Benchmark for C8H5ClN4 (P-1)

Volume. Calculations give 11.15 Å³/atom with r2SCAN+D3(BJ)-ATM, 10.74 Å³/atom with vdW-DF3-opt2, 11.02 Å³/atom with r2SCAN+D3(BJ), 10.98 Å³/atom with rVV10, 10.84 Å³/atom with r2SCAN+rVV10, 11.21 Å³/atom with PET-OMat-S+D3(BJ) (machine-learned potential), 11.14 Å³/atom with r2SCAN+D4 and 11.31 Å³/atom with HSE06+D3(BJ). In the lab it is 11.48 Å³/atom (187 K, diffraction).